Crystal & Space group & System & Functional & Remark & net magnetization [μB per atom] & experiment \\
\hline
NiVF6 & R-3, rhombohedral & - & PBEsol+SOC & not the ground state & 0.36 & - \\
Heusler FeCo2Ge & Fm-3m, cubic & under uniaxial strain of +1.2% in the [110] direction & r²SCAN & - & 1.50 & unstrained FeCo2Ge (L2_1, Fm-3m): saturation moment per atom = 1.43 μB \\
CsNdS2 & P63/mmc, hexagonal & (0001) biaxial strain, ε∥ = +3%, ε⊥ = 0 & PBEsol & - & 0.75 & - \\
Ti2CuPd5 & I4/mmm, tetragonal & -3.6% (001) biaxial strain & TASK & - & 0.16 & - \\
L12 CrPd3 & Pm-3m & - & HSE06 & - & 0.11 & - \\
AuBe5-type ZrNi5 & - & - & LDA & - & 0.00 & - \\
CoNiTe2O2 & P4mm, tetragonal & - & PBEsol+U+SOC & - & 0.61 & - \\
gamma′-trinickel aluminide & - & - & r²SCAN & - & 0.23 & saturation moment per atom = 0.0575 μB (L12) \\
VGaF6 & R-3, rhombohedral & +1.5% (0001) biaxial strain & r²SCAN & - & 0.25 & - \\
MgCo3Mn6O16 & P3m1, trigonal & - & BEEF-vdW & not the ground state & 0.88 & - \\
iron digermanide & I4/mcm, tetragonal & under uniaxial strain of -2.4% in the [001] direction & TM & - & 0.44 & - \\
Na3MnH6 & R-3 & - & PBEsol & - & 0.20 & - \\
Mn3Mo & Immm, orthorhombic & - & OFR2 & - & 0.93 & - \\
TaRhNiMn & I-4m2, tetragonal & - & HSE06 & doubtful: it relaxed to a cell whose proportions differ from the given one's by over 8% & 0.00 & - \\
Mn2CoSn & F-43m, cubic & under uniaxial strain of -1.2% in the [111] direction & optB88-vdW & - & 1.84 & unstrained Mn2CoSn (F-43m): saturation moment per atom = 0.745 μB (polycrystal, 5 K, SQUID) \\
MgTaCo2 & P4/mmm, tetragonal & - & r2SCAN+SOC & - & 0.33 & - \\